Calculated properties

CrCoSb in Pnma by HSE06 (remark: doubtful: it relaxed to a cell whose proportions differ from the given one's by over 8%) → theoretical band gap E$_{g}$ 0.0 eV
AuIr$_{3}$ in R-3m by LDA → average DOS within approximately ±0.2 eV of the Fermi level 0.933 states/eV per atom, average Fermi velocity 5.179 10⁵ m/s
AlGaO3 in C2/c by SCAN+rVV10 (remark: doubtful: it includes the strain energy of another functional's geometry) → enthalpy of formation -2.8 eV atom⁻¹
V3Se4 in P-1, +0.75% uniaxial strain along [100] by PBEsol+DMFT → largest long-lived d-shell local moment in the paramagnetic state 2.167 Bohr magnetons, maximum equal-time d-shell moment 2.587 Bohr magnetons
Sc6MoO12 in R-3 by HSE06 → B$_{0}$ 180 GPa
AuHfSi$_{2}$ in P4/nmm by r2SCAN → average DOS within approximately ±0.2 eV of the Fermi level 0.369 states/eV per atom
AlPt$_{2}$Mg in P4/mmm by PBEsol → elastic stiffness c13 131.6 GPa, elastic stiffness c33 220.4 GPa, elastic stiffness c44 82.61 GPa, VRH Poisson's ratio 0.312, longitudinal wave velocity of the polycrystalline aggregate 4.518 km s⁻¹, polycrystalline shear wave velocity 2.359 km s⁻¹
SnCd$_{6}$SiNF in F-43m by PBEsol → volume 20 A^3/atom
NaCu2VTe4 in P-42m by PBEsol → volume 31 A^3/atom
ilmenite-type TiNiO$_{3}$, +1% uniaxial strain along [0001] by HSE06 → ⟨ε$_{⊥}$⟩ -0.228 %
Ni$_{3}$Mn$_{3}$Fe in P1 by r2SCAN → average DOS within approximately ±0.4 eV of the Fermi level 0.956 states/eV per atom, largest atomic spin magnetic moment 3.325 Bohr magnetons
InSiGe$_{2}$C$_{3}$N in Pm by r2SCAN → volume 12 A^3/atom
Li$_{8}$Ge in I4/mmm by PBEsol → average DOS within approximately ±0.2 eV of the Fermi level 0.329 states/eV per atom, elastic stiffness c11 46.51 GPa, elastic stiffness c12 5.15 GPa, elastic stiffness c13 9.01 GPa, elastic stiffness c33 57.48 GPa, elastic stiffness c44 15.89 GPa
2H-AlCuO$_{2}$ by PET-OMat-S (machine-learned potential) → volume 10 A^3/atom; vs observed: volume 9.99 Å³/atom (diffraction)
In$_{2}$S in Fmm2 by rSCAN → average DOS within approximately ±0.2 eV of the Fermi level 0.227 states/eV per atom, average Fermi velocity 6.892 10⁵ m/s
ZrV2S in Cmcm, on the lattice of ZrTi2S by PBEsol → B$_{0}$ 114 GPa
Zn4ScAlO7 in P63/mmc by r2SCAN → volume 11 A^3/atom
K$_{2}$TeI$_{6}$ in R-3 by r²SCAN+D3(BJ) → effective mass of electrons 0.53 mₑ
ZnMg$_{2}$BN$_{3}$ in P6$_{3}$/mmc, -2.25% biaxial strain in the (0001) plane, other dimensions held by GLLB-SC → orientationally averaged effective hole mass (harmonic average) 0.449 mₑ
Al$_{9}$CoRuNb in R3 by PBEsol → net spin moment 0.1 μB/atom
Rh$_{2}$MnTi in P4/mmm by MACE-MPA-0 (machine-learned potential) (remark: not the ground state; without LO-TO splitting) → highest-frequency Γ mode without LO–TO splitting 251 1/cm
Nb$_{3}$Ta$_{3}$HfC$_{7}$ in R3m by GAM (remark: doubtful: it includes the strain energy of another functional's geometry) → enthalpy of formation -0.1 eV atom⁻¹
Ir$_{3}$MoTi$_{2}$Hf$_{2}$ in I-4m2, +0.5% biaxial strain in the (001) plane by SCAN+rVV10 → theoretical band gap E$_{g}$ 0.0 eV
ZnMg$_{4}$Se$_{5}$ in R-3m by r2SCAN → enthalpy of formation -1.3 eV atom⁻¹